DFT results

the CsKMnH6(110) surface in F-43m (slab thickness = 12.0 Å) was studied in DFT-PBEsol, where its conduction band minimum below the vacuum level equals 3.13 eV.
Within DFT (LDA), the GaAlAs2(100) surface in Pmn2_1 (slab thickness = 8.0 Å) is found to have a conduction band minimum below the vacuum level of 4.32 eV.
the MgZnO2(100) surface in Pmn2_1 (slab thickness = 9.8 Å) was studied in r2SCAN+D3(BJ), where its conduction band minimum below the vacuum level equals 3.32 eV.
A (110) film of InAs (about 9 Å thick, with N for the outermost As) was studied in PBE+D3(BJ), where its conduction band minimum below the vacuum level equals 4.67 eV.
The (010) surface of Sb4Se3Te3 in C2/m (8.3 Å film) was studied in DFT-PBE, where its conduction band minimum below the vacuum level equals 4.07 eV.
The (11-20) surface of InAlN2 in P3m1 (5.0 Å film) was studied in PBE+D3, where its conduction band minimum below the vacuum level equals 4.43 eV.
Within DFT-PBEsol, the SiO2(110) surface in I-4 (slab thickness = 6.3 Å) is found to have a conduction band minimum below the vacuum level of 4.80 eV. Measurements on SiO2 (phase not stated) find an electron affinity of 0.9 eV.
the β-Ga2O3(100) surface (slab thickness = 6.0 Å) was studied in PBE+D3(BJ), where its conduction band minimum below the vacuum level equals 4.94 eV. Measurements on it find an electron affinity of 4 eV (single crystal, (100) face, photoemission spectroscopy).
Within hybrid DFT (HSE06), a sheet of Sn4SSe7 (remark: doubtful) is found to have a conduction band minimum below the vacuum level of 5.16 eV.
The (11-20) surface of Na3LiS4 in P-6m2 (8.6 Å film) was studied in vdW-DF, where its conduction band minimum below the vacuum level equals 2.62 eV.
A sheet of HfZrSe4 was studied in DFT-PBEsol, where its conduction band minimum below the vacuum level equals 5.17 eV.
the B1 AlN(110) surface (slab thickness = 5.7 Å) was studied in SCAN, where its conduction band minimum below the vacuum level equals 3.59 eV. In experiments on AlN (wurtzite, P63mc), the electron affinity is 1.9 eV (298 K).
Within HSE06@PBE, the GeSi3(001) surface in C2/m (20.0 Å thick hydrogen-passivated film) is found to have a conduction band minimum below the vacuum level of 3.54 eV.
the B4 MgO(11-20) surface (slab thickness = 8.3 Å) was studied in hybrid DFT (HSE06), where its conduction band minimum below the vacuum level equals 2.10 eV. In the lab, MgO (Fm-3m) shows an electron affinity of 0.85 eV.
A sheet of rucklidgeite (PbBi2Te4) in R-3m (2 layers) was studied in r2SCAN+rVV10, where its conduction band minimum below the vacuum level equals 4.37 eV.
The (010) surface of Pb5S4Te in C2/m (8.6 Å film) was studied in DFT (r2SCAN), where its conduction band minimum below the vacuum level equals 3.33 eV.